sinoite (Si2N2O) (-1% biaxial strain parallel to (010)) was studied in PET-OMat-S (machine-learned potential), where its frequency of the lowest Γ-point optical mode (negative values denote imaginary frequencies) equals 182.1 cm⁻¹.
Within vdW-DF-cx, HfSi3C2Ge2 in P3m1 is found to have an enthalpy of formation of 0.07 eV atom⁻¹.
Within GGA-PBE, monoclinic La2Co2AlB2 in C2/c, #15 is found to have a lattice parameter along the a axis of 15.89 angstrom, a unit-cell parameter b of 6.288 angstrom, a lattice constant c of 9.514 angstrom and a conventional unit cell angle β of 107.1 deg.
Within LDA, hexagonal MnFeGe in P63/mmc, #194 is found to have a net spin moment of 0.84 μ_B/atom.
CsKSiF6 in F-43m (+1.5% uniaxial strain along [110], other dimensions held) was studied in HSE06@PBE, where its calculated bandgap energy equals 9.35 eV.
monoclinic WMo2N3 in C2/m, #12 (+2% biaxial strain parallel to (001)) was studied in PET-MAD-S 1.6 (machine-learned potential), where its volume equals 10.2 Å3/atom.
A sheet of CuAlI4 was studied in HSE03, where its calculated lowest direct bandgap equals 1.749 eV.
BaSi2 in P6/mmm was studied in TPSS, where its enthalpy of formation equals -0.39 eV atom⁻¹. Measurements on BaSi2 (Pnma) find a formation enthalpy of -140 kJ/mol (powder, Knudsen effusion vapour pressures).
tetragonal LiBiO2 in I41/amd, #141 was studied in GGA-PBEsol (remark: without LO-TO splitting), where its maximum zone-center phonon frequency (no LO-TO splitting) equals 328 cm⁻¹.
tetragonal La2ScAlO6 in I4/m, #87 (uniaxial strain ∥ [100]: -1%) was studied in GGA-PBEsol, where its volume equals 11.8 Å3/atom.
Within MACE-MPA-0+D3(BJ) (machine-learned potential), rhombohedral CdCl2 in R-3m, #166 (+3% [0001]/[1-100] shear strain) is found to have an E(ε) − E(0) of 0.296 meV per atom and a shear component of the stress tensor of 0.128 GPa.
orthorhombic TiMo in Pmm2, #25 was studied in r²SCAN, where its enthalpy of formation equals -0.08 eV atom⁻¹.
orthorhombic ordered Sn0.5Si0.5O2 in Cmmm, #65 (+2.4% biaxial strain parallel to (010)) was studied in GGA-PBE, where its calculated lowest direct bandgap equals 1.216 eV.
orthorhombic Fe9PtPd2 in Cmmm, #65 (+3.6% [100]/[010] shear strain) was studied in GGA-PBEsol, where its calculated bandgap energy equals 0.00 eV.
Within GGA-PBEsol, cubic Cs2GeCl6 in Fm-3m, #225 (-2.25% biaxial strain parallel to (001)) is found to have an E(ε) − E(0) of 2.204 meV per atom and an average in-plane stress (tensile positive) of -0.486 GPa.
monoclinic LaAsP2 in C2/m, #12 (+1.5% biaxial strain parallel to (010)) was studied in GGA-PBE, where its volume equals 22.3 Å3/atom.